Simulation summary

## α-CoV2O6 [C2/m, No. 12]
r²SCAN+U results
remark: the magnetic order is undecided
net magnetization: 0.0 μB per atom
observed: saturation moment per atom = 0.5 μB (powder, in a saturating field, 2 K, SQUID-VSM)

## orthorhombic Dy3NSe3 [Pnma, No. 62]
r²SCAN+D4 results
remark: 4f moments left out
net magnetization: 0.0 μB per atom